C5H5FBrN [P21/m] (under 6 GPa pressure) was studied in DFT (LDA), where its mean electron effective mass equals 1.34 m_e.
CmS2 [P21/m] (+1.6% uniaxial deformation along [001], cell otherwise fixed) was studied in MS1, where its net magnetic moment equals 0.00 μB/atom.
Within DFT-HSE06, Zn2CdSnO4 [Imm2] (remark: doubtful: it includes the strain energy of another functional's geometry) is found to have a formation energy of -1.06 eV/atom.
Within r²SCAN+D3(BJ), C2N2S2Se [Pnma] (+3.6% equibiaxial strain in (001), other strain components zero) is found to have a hole mass (harmonic mean over directions) of 2.668 m_e, an energy relative to the unstrained cell of 3.889 meV/atom and a mean in-plane stress, positive in tension of 0.815 GPa.
Within AM05, Ni5Si [Pmmn] (ferromagnetic order) (remark: doubtful: it includes the strain energy of another functional's geometry) is found to have a formation energy of -0.35 eV/atom.
Ti2Nb2WRu3 [I4mm] was studied in DFT-HSE06 (remark: doubtful: it includes the strain energy of another functional's geometry), where its energy relative to the P4mm order with 17% unlike pairs equals -23.54 meV/atom.
Within SevenNet-0 (machine-learned potential), TaW2 [P63/mmc] is found to have a shear modulus (Hill average) of 44.61 GPa, a Young's modulus (Hill average) of 126.3 GPa, an elastic constant C11 of 321.5 GPa, an elastic constant C12 of 218.4 GPa, an elastic constant C13 of 209.0 GPa and an elastic constant C33 of 322.4 GPa.
CuAgP2O4 [P1] was studied in evGW0@PBEsol, where its calculated band gap equals 4.45 eV.
C2H8N6NiS2 [P21/c] (at 2 GPa) was studied in optB88-vdW (remark: doubtful), where its hole mass (harmonic mean over directions) equals 4.309 m_e.
InGaAl3O8 [Cm] was studied in mBEEF (remark: doubtful: it includes the strain energy of another functional's geometry), where its formation energy equals -2.53 eV/atom.
Mg2AlBiO6 [R3] was studied in DFT-r2SCAN, where its mean electron effective mass equals 0.44 m_e.
Within r²SCAN+D3(BJ), tantalum disulfide (TaS2) [R-3m] is found to have a volume of 19.5 Å³/atom. Measurements on TaS2 (Fmm2) find a volume of 35.06 Å³/atom (diffraction).
ZnBe2S2Se [C222] was studied in DFT-r2SCAN, where its formation energy equals -0.77 eV/atom.
Within DFT-r2SCAN, a sheet of WMoS4 is found to have an electron affinity of 4.21 eV.
ordered In0.75Ga0.25P0.75Sb0.25 [Cm] (uniaxial strain ε = -1.5% along [010]) was studied in DFT-r2SCAN, where its volume equals 26.2 Å³/atom.
CaPd4O8 [R-3m] (-1.5% biaxial strain in the (0001) plane) was studied in BEEF-vdW, where its calculated band gap equals 0.00 eV.